Simulation summary

- Y₂InGaO₆ (No. 187), uniaxial strain ∥ [1-100]: +2%, transverse dimensions constant: DFT-PBEsol electron band mass 0.37 m_0
- Na2MgSe2 (Ibam), +2.4% uniaxial strain along [001], other dimensions held: DFT-PBEsol energy relative to the unstrained structure 1.050 meV per atom, uniaxial normal stress (compression negative) 0.808 GPa
- YGa₃ (No. 221): DFT-PBE mean density of states in a window of roughly ±0.2 eV centred on E_F 0.409 states/eV per atom, Fermi-surface average of v_F 7.626 10⁵ m/s, direction-averaged ω_p 6.977 eV, ρ_0λ averaged over transport directions 9.353 10⁻¹⁶ Ω m²
- YScGa₄N₆ (No. 8), (001) biaxial strain, ε = +1.2%: DFT-PBE mean atomic volume 13 Å^3/atom
- GeSiO4 (P21/c), -1% uniaxial strain along [001]: PET-OMAD-S+D3(BJ) (machine-learned potential) energy relative to the unstrained structure 0.870 meV per atom, uniaxial normal stress (compression negative) -3.306 GPa
- HfSiC₂ (No. 186): DFT-r2SCAN orientationally averaged effective hole mass (harmonic average) 0.470 m_0
- Ir₆GeSi₂ (No. 174): DFT-r2SCAN mean atomic volume 14 Å^3/atom
- W (Im-3m): DFT-PBE mean atomic volume 16 Å^3/atom; vs experiment: volume = 15.85 Å³/atom (diffraction)
- In2SeS (P-6m2), P-6m2 order with 0% unlike pairs: PBE+D3(BJ) density 5.070 g cm⁻³, mean NN distance 2.597 Å, unit-cell parameter a 3.958 Å, cell parameter along the c axis 32.90 Å
- ordered Sn₀.₂₅Si₀.₇₅ (No. 12): DFT-PBE mean atomic volume 24 Å^3/atom
- BiInS₂Te (No. 44): DFT-PBE (remark: without LO-TO splitting) maximum zone-center phonon frequency (no LO-TO splitting) 299 cm^-1
- PtNi₇Si₈ (No. 8), 2.5 GPa: DFT-PBE mean density of states in a window of roughly ±0.4 eV centred on E_F 0.292 states/eV per atom
- RhCo (No. 166), +1.6% strain applied along the [0001] axis: DFT-PBEsol mean atomic volume 12 Å^3/atom
- ZnNi2O4 (Cmcm): DFT (LDA) (remark: not the ground state; doubtful) calculated bandgap energy 0.0 eV
- CaSnO₂Se (No. 38): DFT-r2SCAN (remark: doubtful) mean density of states in a window of roughly ±0.2 eV centred on E_F 0.034 states/eV per atom
- CoNiSi₄ (No. 123), (001) biaxial strain, ε = -3%: DFT-PBEsol (remark: without LO-TO splitting) maximum zone-center phonon frequency (no LO-TO splitting) 433 cm^-1